Ge<sub>5</sub>C<sub>3</sub> (space group Amm2) was studied in GFN1-xTB (tight binding), where its average volume per atom equals 15.7 Å3/atom.
Al6AsSb5 (space group P3m1) was studied in LDA, where its average volume per atom equals 27.7 Å3/atom.
Within PBEsol, ZrWMo (space group Imma) (-0.5% biaxial strain in the (001) plane) is found to have an average volume per atom of 17.9 Å3/atom.
As measured, unstrained NdMn2Si2 (I4/mmm) has a volume of 16.98 Å³/atom (diffraction). NdMn<sub>2</sub>Si<sub>2</sub> (space group I4/mmm) (-2% uniaxial strain along [001]) was studied in PBEsol, where its average volume per atom equals 15.6 Å3/atom.
Within rigid-ion Morse (force field), Mg<sub>2</sub>SnGeO<sub>6</sub> (space group Cm) is found to have an average volume per atom of 11.9 Å3/atom.
Within SevenNet-l3i5 (machine-learned potential), ordered Ge<sub>0.25</sub>Si<sub>0.75</sub>O<sub>2</sub> (space group C2) (+2% biaxial strain in the (001) plane) is found to have an average volume per atom of 16.1 Å3/atom.
ordered Sn<sub>1.5</sub>Si<sub>0.5</sub>C (space group P3m1) (-1.2% biaxial strain in the (0001) plane) was studied in rVV10, where its average volume per atom equals 19.3 Å3/atom.
WMnZnAl<sub>9</sub> (space group P-6m2) was studied in SevenNet-0 (machine-learned potential), where its average volume per atom equals 15.8 Å3/atom.
ordered Al<sub>0.5</sub>In<sub>0.5</sub>N (space group P3m1) was studied in PBE, where its average volume per atom equals 13.3 Å3/atom.
Experiment gives Sb2Te3 (R-3m) a volume of 31.24 Å³/atom (diffraction). diantimony tritelluride (space group R-3m) was studied in r2SCAN+rVV10, where its average volume per atom equals 33.0 Å3/atom.
Within PBE+D3(BJ), AlB<sub>7</sub>As<sub>8</sub> (space group P-6m2) is found to have an average volume per atom of 19.0 Å3/atom.
Within PET-OMAD-S (machine-learned potential), ZrNb<sub>2</sub>TiSi<sub>4</sub> (space group Pmm2) is found to have an average volume per atom of 15.8 Å3/atom.
Within r2SCAN, Hf<sub>3</sub>CN<sub>2</sub> (space group P6<sub>3</sub>22) (+1.6% biaxial strain in the (0001) plane) is found to have an average volume per atom of 12.2 Å3/atom.
Within PBE, CoRu<sub>3</sub>AgCd<sub>3</sub> (space group P4mm) is found to have an average volume per atom of 16.7 Å3/atom.
Within rev-vdW-DF2, Si<sub>8</sub>C<sub>7</sub>Ge (space group P3m1) (at 1 GPa) is found to have an average volume per atom of 11.8 Å3/atom.
ordered MoS<sub>0.5</sub>Se<sub>1.5</sub> (space group P-6m2) (-1.5% biaxial strain in the (0001) plane) was studied in PBE+D3(BJ), where its average volume per atom equals 18.6 Å3/atom.
Within GFN1-xTB (tight binding), W3ReS6Se2 (space group P3m1, trigonal) (remark: doubtful: it relaxed to a cell whose proportions differ from the given one's by over 8%) is found to have an average volume per atom of 17.6 Å3/atom.
TiSi<sub>2</sub>O<sub>6</sub> (space group C222) was studied in MACE-MPA-0 (machine-learned potential), where its average volume per atom equals 15.9 Å3/atom.
In experiments on NbIr (P4/mmm), the volume is 15.67 Å³/atom (diffraction). CuAu-type NbIr was studied in PET-MAD-S 1.6 (machine-learned potential), where its average volume per atom equals 16.0 Å3/atom.
Co2AgCu (space group P2/m) (+0.75% biaxial strain in the (001) plane) was studied in PBEsol, where its average volume per atom equals 12.4 Å3/atom.
InGa<sub>5</sub>As<sub>3</sub>Sb<sub>3</sub> (space group Cm) was studied in SCAN, where its average volume per atom equals 26.5 Å3/atom.
In the lab, unstrained Na2MoO4 (Fd-3m) shows a volume of 13.50 Å³/atom (298 K, diffraction). cubic disodium molybdate (+2% biaxial strain in the (001) plane) was studied in PBEsol, where its average volume per atom equals 13.8 Å3/atom.
ScGaAl2N4 (space group Pm) (+3% biaxial strain in the (010) plane) was studied in PET-MAD-S 1.6 (machine-learned potential), where its average volume per atom equals 12.1 Å3/atom.
Li<sub>2</sub>MnCoAs<sub>2</sub> (space group P-4m2) (+1.2% biaxial strain in the (001) plane) was studied in PBE (remark: doubtful), where its average volume per atom equals 15.4 Å3/atom.